First-principles data

## GaSb (P4/nmm)
GGA-PBE results
unit cell dimension a: 4.519 Å
calculated density: 6.109 g/cm^3
mean nearest-neighbour distance: 2.833 Å
average distance from Sb to its 4 nearest neighbors: 2.833 Å
expt.: GaSb (zincblende, F-43m): density 5.614 g/cm³

## Cr2NCl (P3m1, No. 156), (11-20) facet, 9.4 Å thick
GGA-PBEsol results
WF: 4.6 eV

## AlN (R-3m, No. 166), V(N) (q = 0), 32-atom supercell at +0.8% (111) epitaxial strain
GGA-PBEsol results
total spin magnetic moment of the cell: 1 Bohr magnetons
largest single-site spin moment (m_max): 0.031 Bohr magnetons

## MoN (P63/mmc, No. 194), Mn(Mo) (site 1 of 2), dopant: Mn, 25%
GGA-PBEsol results
density of states within about 0.4 eV of the Fermi energy: 0.475 states/eV per atom
spin polarization near E_F: 20.02 %
total spin magnetic moment of the cell: 2.112 Bohr magnetons
largest single-site spin moment (m_max): 2.164 Bohr magnetons

## ordered W0.5Mo0.5GeSi (Cmmm, No. 65), (100) facet, 4.7 Å thick
r²SCAN results
WF: 4.7 eV

## Si2CGe (R3m, No. 160), C(Ge) (q = 0), vs. pure elements, 28 atoms/cell
MACE-MPA-0 (machine-learned potential) results
defect formation enthalpy ΔH_f: 3.5 eV

## A-type Y2O3, V(Y) (q = 0), +1% biaxial (0001) strain, 30-atom supercell, O-rich conditions
GGA-PBE results
defect formation enthalpy ΔH_f: 4.0 eV

## r-BN (R3m, No. 160), nanosheet, 3L
vdW-DF2 results
remark: doubtful
E_vac − E_VBM: 5.9 eV

## CoRh (P-6m2, No. 187), (11-20) facet, 4.0 Å thick
RPBE results
WF: 4.3 eV

## orthorhombic GeS (Pnma), sheet, 2 layers
LDA results
E_vac − E_VBM: 4.8 eV
expt.: GeS (orthorhombic (GeS-type, Pnma)): ionisation energy 5.7 eV (photoemission)

## TaW5Mo2 (Pm)
GGA-PBEsol results
unit cell dimension a: 2.743 Å
unit-cell parameter b: 4.468 Å
unit cell dimension c: 10.35 Å

## Ag3CuMg2 (R-3m, No. 166)
PET-OMat-S (machine-learned potential) results
V/N: 18 Å³/atom

## TiPdSi2 (Pmn21), (100) surface, 3.9 Å film
GGA-PBEsol results
surface formation energy: 1.5 J m-2

## PtZrSn2S4Se4, Sn(Se) (q = 0) (next to 2 Sn and 1 Zr) in a sheet, vs. pure elements, 36 atoms/cell
GGA-PBE results
remark: doubtful: it includes the strain energy of another functional's geometry
defect formation enthalpy ΔH_f: 1.6 eV

## Ir6MoTi5 (Pm, No. 6), H(i) (q = 0), 24 atoms/cell
r²SCAN results
density of states within about 0.4 eV of the Fermi energy: 0.572 states/eV per atom

## TaWS3Se (P3m1), P substituting for S (site 1 of 3), 16.7% P
r²SCAN results
density of states within about 0.4 eV of the Fermi energy: 0.327 states/eV per atom

## ordered Zr0.5Ti0.5O2 (P2/c, No. 13)
GGA-PBEsol results
remark: doubtful: it includes the strain energy of another functional's geometry
formation energy per atom: -3.3 eV per atom
expt.: ZrTiO4 (alloy, Pbcn): formation enthalpy -2024 kJ/mol (298.15 K, oxide-melt solution calorimetry)

## ordered Mg0.25Cd0.25Zn0.5S (P3m1, No. 156), (11-20) facet, 5.9 Å thick
GGA-PBE results
remark: doubtful: it includes the strain energy of another functional's geometry
surface formation energy: 0.4 J m-2

## wurtzite ZnTe (P63mc), Ga substituting for Zn, 1 in 18
GGA-PBEsol results
calculated largest gap near E_F: 0.789 eV
calculated occupied-unoccupied gap: 0.000 eV
expt.: ZnTe (P63mc): band gap 2.3 eV (nanostructure, micro-photoluminescence of single nanowires at room temperature)

## antifluorite Li2Se, (111) facet, 10.3 Å thick
PBE0@PBE results
calculated minimum direct band gap: 4.726 eV

## TiCrN2 (P4/mmm), Mo substituting for Cr, 25% Mo
GGA-PBEsol results
density of states within about 0.4 eV of the Fermi energy: 0.507 states/eV per atom
spin polarization near E_F: 16.84 %
total spin magnetic moment of the cell: 6.545 Bohr magnetons
largest single-site spin moment (m_max): 2.264 Bohr magnetons

## ordered Bi2Te1.5S1.5, nanosheet
revPBE results
remark: doubtful: it includes the strain energy of another functional's geometry
mixing energy relative to isostructural Bi2Te3 and Bi2S3 sheets: 41.91 meV per atom

## Pt, (001) facet, 6.0 Å thick
GGA-PBE results
mean nearest-neighbour distance: 2.759 Å
slab thickness between the outermost nuclei: 3.834 Å
shortest nearest-neighbor distance: 2.759 Å

## TiMg2SiO6 (R3, No. 146), In(Ti), site fraction 1/4
GGA-PBEsol results
unit cell dimension a: 4.967 Å
unit cell dimension c: 13.55 Å
average distance from the dopant site to its 6 nearest neighbors: 2.130 Å
change in average atomic volume: 1.713 %